{"formula": "IrMn", "sg": "P4/mmm", "case": "+1.2% biaxial strain in the (001) plane", "xc": "DFT (PBEsol)", "length of lattice vector a [Å]": 2.696, "lattice constant c [Å]": 3.539, "crystal density [g/cm³]": 15.95, "average nearest-neighbor distance [Å]": 2.601, "shortest Ir nearest-neighbour distance [Å]": 2.601, "d_max from Ir to its first coordination shell [Å]": 2.696, "expt.": "unstrained IrMn (P4/mmm): a = 2.726, c = 3.643 Å (diffraction)"}